First-principles data

Within GGA-PBEsol, Ni6Zn2N (Fm-3m) is found to have a mean atomic volume of 10.4 Å³ per atom.
CuRb₅SbAs (R3m) was studied in GGA-PBEsol, where its mean atomic volume equals 36.2 Å³ per atom.
SnAg₂ (C2/c) was studied in SOGGA11, where its mean atomic volume equals 21.2 Å³ per atom.
Within PET-OMat-S (machine-learned potential), Ga₂GeTe (I4̄2d) is found to have a mean atomic volume of 27.8 Å³ per atom.
Within r²SCAN, LaScSe2 (R-3m) is found to have a mean atomic volume of 24.1 Å³ per atom.
Within r²SCAN, Au₂Ta₃ (I4/mmm) is found to have a mean atomic volume of 17.6 Å³ per atom.
Within HSE, AuCo₄Lu (F4̄3m) is found to have a mean atomic volume of 14.8 Å³ per atom.
Within HSE, InAlCr₈ (P1̄) (remark: not the ground state; doubtful) is found to have a mean atomic volume of 12.3 Å³ per atom.
NaHClBr (Cm) ((100)-plane biaxial strain: +1.5%) was studied in PET-OMAD-S (machine-learned potential), where its mean atomic volume equals 25.8 Å³ per atom.
TaNi6Sn (P4/mmm) was studied in rev-vdW-DF2, where its mean atomic volume equals 12.5 Å³ per atom.
Within vdW-DF2, CdSiN₂ (I4̄2d) is found to have a mean atomic volume of 12.7 Å³ per atom.
Al₃GaN₄ (Amm2) (uniaxial strain ε = +1% along [100]) was studied in r2SCAN-L, where its mean atomic volume equals 10.7 Å³ per atom.
Within BEEF-vdW, SrAu2MgGe (Imm2) is found to have a mean atomic volume of 23.5 Å³ per atom.
Within MACE-MPA-0 (machine-learned potential), tetragonal PTO (P4mm) (remark: doubtful: it relaxed to a cell whose proportions differ from the given one's by over 8%) is found to have a mean atomic volume of 14.4 Å³ per atom. As measured, it has a volume of 12.63 Å³/atom (diffraction).
BaIn2Ga2 (I4/mmm) (at 2 GPa) was studied in DFT-LDA, where its mean atomic volume equals 23.4 Å³ per atom.
Ru3RhSn8 (P422) (-1% biaxial strain in the (100) plane) was studied in HSEsol+SOC, where its mean atomic volume equals 18.6 Å³ per atom.